Computed values

Q: What does r²SCAN give for α-WSi₂?
A: The volume is 13.4 Å³ per atom.
Measurements on WSi2 (I4/mmm) find a volume of 13.48 Å³/atom (diffraction).

Task: estimate the RPBE result for Ga₅Zr₃ (111) [Cmcm, #63] (slab: large).
Answer: adsorption energy of F by RPBE -1.75 eV